First-principles data

Ga27As25N2 (P1) was studied in r²SCAN, where its electron density-of-states effective mass equals 0.05 m_e, its hole density-of-states effective mass equals 0.59 m_e, its closest approach in energy of the next band to the lowest conduction band in the vicinity of the CBM equals 1.08 eV, its lightest principal electron mass equals 0.06 m_e, its electron effective mass in the heaviest direction equals 0.06 m_e and its absolute CBM offset between spin channels equals 0.00 eV.
manganese tungstate (MnWO4) (#13) was studied in r2SCAN+rVV10, where its magnetic moment equals 0.00 Bohr magnetons per atom.
ordered Mg0.25Cd0.75Te (#38) was studied in r2SCAN's bands fitted to HSE06's (with spin-orbit coupling), where its SOC-included HSE06 gap of the input bands equals 1.64 eV.
Within r2SCAN+U, thortveitite-type copper pyroarsenate is found to have a magnetic moment of 0.00 Bohr magnetons per atom.
LiRuF6 (lithium ruthenium fluoride) (#148) was studied in HSE, where its theoretical VBM–CBM gap equals 3.63 eV.
AgZnGaSe3 (silver zinc gallium selenide) (#8) was studied in an optimally tuned hybrid (PBE-based), where its tuned short-range exact-exchange mixing parameter equals 32.0 % and its WF spread Ω for the orbital used to tune the hybrid equals 2.53 Å².
The (11-22) surface of Ru2B3 (P63/mmc) was studied in r²SCAN, where its surface energy γ equals 2.97 J m⁻².
Within r2SCAN+U, MnTi2S6 (manganese titanium sulfide) (#164) (remark: the magnetic order is undecided) is found to have a magnetic moment of 0.33 Bohr magnetons per atom.
A (010)-oriented surface of CsCuSe2 (cesium copper selenide) (#14) was studied in r²SCAN, where its surface energy γ equals 0.21 J m⁻².
InSbTe2 (R3m) was studied in HSE06+D3 (remark: without scattering by electrons), where its phonon thermal conductivity along a at 300 K from the BTE with HSE06 force constants equals 0.94 W/(m K), its HSE06 phonon thermal conductivity in the b direction at 300 K from Boltzmann transport theory equals 0.94 W/(m K), its c-axis κl at T = 300 K obtained by solving the BTE at the HSE06 level equals 0.98 W/(m K), its κph at 300 K along the most thermally conductive direction, from the BTE at the HSE06 level equals 0.98 W/(m K) and its average lattice thermal conductivity without isotope scattering at 300 K from the Boltzmann transport equation using HSE06 equals 0.96 W/(m K).
Sc10Tl4O3 (scandium thallium oxide) (#139) was studied in GGA-PBEsol, where its ρ(300 K) equals 64.1 μΩ cm.
A (001)-oriented surface of bismuth nickelate (BiNiO3) (#14) was studied in r2SCAN+rVV10, where its surface energy γ equals 1.13 J m⁻².
stannite ZnCu2SiTe4 was studied in r²SCAN, where its shear modulus equals 28 GPa and its Young modulus equals 72 GPa.
YAgCr2O8 (yttrium silver chromium oxide) (#82) was studied in r²SCAN, where its magnetic moment equals 0.00 Bohr magnetons per atom.
Within perturbation theory (r2SCAN), Bi4In2S9 (bismuth indium sulfide) (#165) is found to have an electronic dielectric constant supplied to AMSET of 10.5.
LiGe2VO6 (P21/c) was studied in r²SCAN, where its maximum on-site magnetic moment equals 1.47 μ_B, its net magnetization equals 0.00 T and its E(lowest non-FM order) − E(FM) equals -14 meV per magnetic atom. When it is measured, the ordered moment is 1.14 μB (for V, roughly, by neutron diffraction).
HgBeSe2 (mercury beryllium selenide) (#122) was studied in r2SCAN+rVV10, where its density equals 6.92 g/cm3, its formation energy with respect to competing phases equals 31 meV per atom and its E_coh per atom equals 3.08 eV per atom.
Cs4IrO4 (C2/m) was studied in r²SCAN, where its maximum on-site magnetic moment equals 1.17 μ_B, its net magnetization equals 0.00 T and its E(lowest non-FM order) − E(FM) equals -5 meV per magnetic atom.
Within r2SCAN+rVV10, ordered Mg0.4Zn0.6Se0.2S0.8 (#8) is found to have a magnetic moment of 0.00 Bohr magnetons per atom.
Zr3SnO8 (zirconium tin oxide) (#215) was studied in r²SCAN, where its LTC in the direction of easiest heat flow at 300 K from the phonon Boltzmann equation at the r2SCAN level equals 4.17 W/(m K).
Ti4AgIn intermetallic (#65) was studied in r²SCAN, where its ΔEf equals -0.15 eV per atom.
Within r2SCAN+U, a (111)-oriented surface of sodalite-type tetracalcium trialuminate (remark: may be polar) is found to have a surface energy γ of 1.55 J m⁻².
A (310)-oriented surface of B2 AlOs was studied in r²SCAN, where its surface energy γ equals 2.83 J m⁻².
Zn2TeO5 (Pna21) was studied in r²SCAN, where its V/N equals 11.1 Å3/atom.